PBEsol run on BaSiN2 (Cmce), (001) surface, 11.3 Å film finished: ionization energy = 3.32 eV
PBE run on Ga2Al2P3As (11-20) surface (R3m), 9.8 Å thin film finished: ionization energy = 5.41 eV
PBE+D3(BJ) run on GaAl2P3 (010) surface (Cc), 17.5 Å thin film finished: ionization energy = 5.61 eV
PBE run on InGaAlP3 (010) surface (Imm2), 8.0 Å thin film finished: ionization energy = 5.37 eV
PBE run on ScGaN2 (Pmmn), (010) surface, 6.7 Å film finished: ionization energy = 4.19 eV
PBE run on Ag2ZnSiSe4 (100) surface (I-4), 12.0 Å thin film finished: ionization energy = 5.74 eV
r2SCAN+D3(BJ) run on SiSSe (P3m1), sheet, 2 monolayers (remark: doubtful) finished: ionization energy = 6.17 eV
HSE06 run on NaCl-type tin selenide (001) surface, 6.0 Å thin film finished: ionization energy = 4.58 eV; vs measured: SnSe (orthorhombic (GeS-type, Pnma)): ionisation energy 4.92 eV ((100) face, XPS secondary cut-off)
PBE run on beta-AlGaO3 (100) surface, 11.8 Å thin film finished: ionization energy = 7.11 eV
WC run on Al2CTe (11-20) surface (R3m), 3.6 Å thin film finished: ionization energy = 4.88 eV
HSEsol run on InGaSSe, Te substituting for Se in a sheet, 1 in 9 (remark: doubtful) finished: ionization energy = 6.49 eV
r2SCAN+rVV10 run on HfZr2Se6 (P-31m), sheet, 2 monolayers finished: ionization energy = 5.83 eV
PBEsol run on RbBiO2 (001) surface (C2/c), 10.1 Å thin film finished: ionization energy = 4.36 eV
r2SCAN run on BN (P-6m2), sheet, 3 layers finished: ionization energy = 6.02 eV
PBEsol run on SnGeTe2 (010) surface (Cm), 8.6 Å thin film finished: ionization energy = 4.54 eV
r2SCAN+rVV10 run on Hf3ZrSe8 (P2/m), sheet, 2 monolayers finished: ionization energy = 5.81 eV
PBEsol run on rhombohedral sodium niobate (11-20) surface (R3c), 5.5 Å thin film finished: ionization energy = 5.85 eV
PBE0@PBE run on Ga2Al3P3As2 (100) surface (Imm2), 5.9 Å thin film finished: ionization energy = 6.24 eV
PBEsol run on indium tantalate, (001) film, around 8 angstroms thick, outermost oxygen swapped out for tellurium finished: ionization energy = 4.75 eV
HSE06 run on InGaAlSb3 (100) surface (Imm2), 4.4 Å thin film finished: ionization energy = 5.21 eV
PBEsol run on Li2LuBiS4 (010) surface (C2/m), 7.7 Å thin film finished: ionization energy = 5.42 eV
PBEsol run on MgZnO2 (11-20) surface (P3m1), 4.9 Å thin film finished: ionization energy = 5.74 eV
LDA run on Cd2SeTe (11-20) surface (P3m1), 6.7 Å thin film finished: ionization energy = 5.73 eV
PBEsol run on Ge3Si (11-20) surface (R3m), 4.0-Å-thick slab passivated with hydrogen finished: ionization energy = 4.93 eV